Simulation summary

At the r2SCAN+SOC level, AsBa<sub>2</sub>GaPd<sub>6</sub> (R-3m) (remark: doubtful: it includes the strain energy of another functional's geometry) shows a formation energy of -0.7 eV per atom.
According to PBEsol, the MoNi<sub>4</sub>(100) surface (I4/m) (11.3 Å film) has a theoretical band gap of 0.0 eV. When bulk MoNi4 (I4/m) is measured, the band gap is 0 eV (metallic, no gap).
According to PET-OMat-S (machine-learned potential), Fe<sub>3</sub>La<sub>2</sub> (P-3m1) (remark: doubtful: it relaxed to a cell whose proportions differ from the given one's by over 8%; without LO-TO splitting) has a highest zone-center phonon of 261 cm⁻¹.
At the PET-OMat-S (machine-learned potential) level, a neutral vacancy on the Nb sublattice in Co<sub>9</sub>Nb<sub>2</sub>Ta (P4/mmm) (48-atom cell, from the pure elements) shows a formation energy of 3.8 eV.
According to r2SCAN, CdSO4 (Cmcm) has a lattice constant a of 5.346 Å, a lattice constant b of 8.223 Å and a lattice constant c of 7.178 Å.
According to vdW-DF, an As atom occupying a Sb lattice site (site 8 of 8) in ordered In<sub>0.125</sub>Ga<sub>0.875</sub>Sb (Cm) (1 in 24) (remark: doubtful: it includes the strain energy of another functional's geometry) has a substitution energy of -0.2 eV.
At the PBEsol+D3(BJ) level, the ordered HgSe<sub>0.5</sub>Te<sub>0.5</sub>(110) surface (Pmn2<sub>1</sub>) (12.0 Å film) shows an electron affinity of 4.3 eV.
According to r2SCAN, the HfO<sub>6</sub>Pb<sub>2</sub>Ru(100) surface (I4/m) (5.6 Å film) (remark: doubtful: the run may have ended in a false, metastable or unconverged electronic or spin state) has an electron affinity of 4.3 eV.
At the r2SCAN level, KGaSe2 (C2/c) (remark: doubtful) shows an electron effective mass of 0.97 electron masses.
At the BEEF-vdW level, the AsBa<sub>2</sub>GaPt<sub>6</sub>(11-20) surface (R-3m) (10.0 Å film) shows a work function of 4.5 eV.
According to PBEsol, a Se atom occupying a Ga lattice site in zinc blende gallium nitride (F-43m) (1 in 16) has a theoretical gap between filled and empty levels of 0.283 eV.
At the optB88-vdW level, Ti<sub>2</sub>W<sub>5</sub> (R-3m) shows a density of states within about 0.4 eV of the Fermi level of 0.858 states/eV per atom.
According to HSE06, Ba2Sn2S3O3 (Fmmm) (remark: doubtful) has a density of states within about 0.4 eV of the Fermi level of 0.195 states/eV per atom.
At the TPSS level, Al<sub>5</sub>As<sub>5</sub>InP (Cm) (remark: doubtful: it includes the strain energy of another functional's geometry) shows a formation energy of -0.4 eV per atom.
According to MEAM (force field), the (11-20) surface of Fe3Co2Ni2 (R3m) (4.9 Å film) has a surface energy of 2.2 J/m².
At the vdW-DF2 level, a neutral vacancy on the Co sublattice in CoRuSc<sub>6</sub> (I4/mmm) (32-atom cell) (remark: doubtful) shows a net spin moment of the cell of 0.551 μB.
According to r2SCAN, Ca<sub>4</sub>Po<sub>3</sub>Te (Pm-3m) has a hole mass (harmonic mean over directions) of 0.284 m_e, a shear modulus (Hill average) of 23.78 GPa, a Young's modulus (Hill average) of 58.57 GPa, an energy of mixing from CaPo and CaTe in the Fm-3m structure of 3.717 meV/atom, a Poisson's ratio (Hill average) of 0.232 and a longitudinal speed of sound in a polycrystal of 3.512 km/s.
At the r2SCAN level, the (100) surface of stannite CuZn2InS4 (I-42m) (8.1 Å film) shows a mean distance to the nearest neighbour of 2.320 Å, a distance between the film's outermost nuclei of 7.861 Å and a shortest distance between two atoms of 2.160 Å.
According to r2SCAN+rVV10, a Cd atom occupying an Al lattice site (5-fold site) in andalusite (Al<sub>2</sub>O<sub>5</sub>Si) (1 in 8) has a theoretical widest gap near the Fermi level of 4.337 eV and a theoretical gap between filled and empty levels of 0.363 eV. Experiment gives undoped Al2O5Si (andalusite, Pnnm) a band gap of 9.2 eV (300 K, normal-incidence specular reflectance).
At the r2SCAN+D3(BJ) level, an As atom occupying a Se lattice site in S<sub>4</sub>Se<sub>2</sub>Sn<sub>2</sub>Zr (C2/m) (1 in 12) (remark: doubtful: a label or description may not fit the structure that was computed) shows a mean distance from the doped site to its 3 nearest neighbours of 2.621 Å.
According to r2SCAN, the Mo<sub>3</sub>V<sub>4</sub>(0001) surface (R-3m) (6.2 Å film) has a density of states within about 0.2 eV of the Fermi level of 1.452 states/eV per atom.
At the r2SCAN level, In substituting for Zn (site 2 of 2) in ScZn2BiO6 (R3) (1 in 8) shows a substitution energy of -0.1 eV.
At the PBEsol level, Cd substituting for Zn (site 2 of 3) in Ca6Zn5Ga (C2/m) (1 in 15) shows a density of states within about 0.4 eV of the Fermi level of 0.605 states/eV per atom.
At the HSE06 level, a neutral F vacancy (site 2 of 3) in ZnInF5 (C2/c) (28-atom cell) shows a theoretical widest gap near the Fermi level of 4.706 eV and a theoretical gap between filled and empty levels of 0.000 eV.